At the r²SCAN level, CaRuPb2O6 [R-3] (+1.5% uniaxial strain along [1-100]) shows an average volume per atom of 13.8 Å³ per atom.
According to HSE, a sheet of Bi2O2ClBr (+2% biaxial strain in its plane) has a calculated lowest direct bandgap of 3.850 eV.
According to PET-OMat-S (machine-learned potential), Al5N2As3 [R3m] has a minimum optical phonon frequency ω_min at the Γ point (imaginary modes negative) of 47.88 cm⁻¹.
According to GGA-PBEsol, Ga4NP2As [Pmm2] has an average DOS within approximately ±0.2 eV of the Fermi level of 0.023 states/eV per atom.
At the optB88-vdW level, Mg2IrZnO6 [R3] (+3% shear strain between [11-20] and [0001]) shows a calculated energy band gap of 0.00 eV.
According to GGA-PBEsol, triclinic copper(II) tungstate [P-1] (+1% uniaxial strain along [001]) has an average volume per atom of 11.1 Å³ per atom. Experimentally, unstrained CuWO4 (P-1) has a volume of 11.02 Å³/atom (diffraction).
At the vdW-DF2 level, SrCuMnGe2 [F222] (I-4m2 order) shows a magnetic moment of 0.60 Bohr magnetons per atom.
At the PBEsol+SOC level, MnAgGa2 [P4/mmm] shows an average DOS within approximately ±0.2 eV of the Fermi level of 0.423 states/eV per atom, a largest local magnetic moment (spin contribution) of 2.179 μ_B and a maximum on-site orbital magnetic moment (absolute value) of 0.013 μ_B.